Task: estimate the PBE+SOC result for ScGaSb2SeTe5 in Pm, monoclinic (remark: doubtful: it includes the strain energy of another functional's geometry).
Answer: formation enthalpy -0.4 eV per atom

Q: What does RPBE give for HfTiSi4 in Amm2 (remark: doubtful: it includes the strain energy of another functional's geometry)?
A: The formation enthalpy is -0.5 eV per atom.

Q: What does rSCAN give for SnPb4Te5 in R-3m, rhombohedral (remark: doubtful: it includes the strain energy of another functional's geometry)?
A: The formation enthalpy is -0.5 eV per atom.

Task: estimate the GGA-PBEsol result for BiSbP2O8 in Pm.
Answer: formation enthalpy -2.0 eV per atom

Q: What does PET-OMat-S (machine-learned potential) give for Ga3Al2P3As2 in R3m?
A: The formation enthalpy is -0.4 eV per atom.

Q: What does revTPSS give for cesium cadmium bromide in P6_3/mmc, hexagonal (remark: doubtful: it includes the strain energy of another functional's geometry)?
A: The formation enthalpy is -1.4 eV per atom.
In experiments on it, the formation enthalpy is -743 kJ/mol (powder, 298.1 K, solution calorimetry).

Q: What does LDA give for Mn3As2 in C2/m (remark: doubtful: it includes the strain energy of another functional's geometry)?
A: The formation enthalpy is -0.1 eV per atom.

Task: estimate the PET-MAD-S 1.6 (machine-learned potential) result for ReMoS4 in Cm, monoclinic (remark: doubtful: it includes the strain energy of another functional's geometry).
Answer: formation enthalpy -0.7 eV per atom

Task: estimate the r2SCAN+D3(BJ) result for KRbSeBr3Cl3 in R3m, rhombohedral.
Answer: formation enthalpy -1.3 eV per atom

Task: estimate the GGA-PBEsol result for Al2InSc2N5 in Imm2, orthorhombic.
Answer: formation enthalpy -1.3 eV per atom

Task: estimate the SevenNet-0+D3(BJ) (machine-learned potential) result for HfTiN2BrCl in Pm.
Answer: formation enthalpy -1.8 eV per atom

Q: What does r2SCAN+D3(BJ) give for MgGeN2 in P3m1?
A: The formation enthalpy is -0.6 eV per atom.

Task: estimate the GGA-PBE result for PdPtSi2 in P2_1/m, monoclinic (remark: doubtful: it includes the strain energy of another functional's geometry).
Answer: formation enthalpy -0.6 eV per atom

Task: estimate the RPBE+D3 result for BeK4PAs in R3m, rhombohedral (remark: doubtful: it includes the strain energy of another functional's geometry).
Answer: formation enthalpy -0.4 eV per atom

Q: What does PET-OMAD-S (machine-learned potential) give for Ga3Ge2 in R-3m, rhombohedral?
A: The formation enthalpy is 0.1 eV per atom.

Q: What does r²SCAN give for ScGaO3 in R-3 (remark: doubtful: it includes the strain energy of another functional's geometry)?
A: The formation enthalpy is -2.9 eV per atom.

Q: What does GGA-PBE give for Sn4KCsCl10 in I422, tetragonal?
A: The formation enthalpy is -1.3 eV per atom.

Task: estimate the GGA-PBE result for PbSnSe2 in R-3m.
Answer: formation enthalpy -0.5 eV per atom

Task: estimate the GGA-PBEsol result for Si6Ge5Sn in P3m1, trigonal.
Answer: formation enthalpy 0.1 eV per atom

Q: What does PBE+D3(BJ) give for a two-dimensional crystal of tantalum diselenide in C2/m, monoclinic (1-layer slab)?
A: The formation enthalpy is -0.7 eV per atom.

Task: estimate the LDA result for N-phase sodium niobate.
Answer: formation enthalpy -2.8 eV per atom
As measured, NaNbO3 (rhombic, Pbcm) has a formation enthalpy of -1325 kJ/mol (298 K).

Q: What does rev-vdW-DF2 give for ZrSeS2 in Pm, monoclinic?
A: The formation enthalpy is -1.3 eV per atom.

Task: estimate the LDA result for cubic rubidium hexaiodoplatinate.
Answer: formation enthalpy -1.1 eV per atom

Task: estimate the r2SCAN+SOC result for Hg2Sr3 in P4/mbm, tetragonal (remark: doubtful: it includes the strain energy of another functional's geometry).
Answer: formation enthalpy -0.5 eV per atom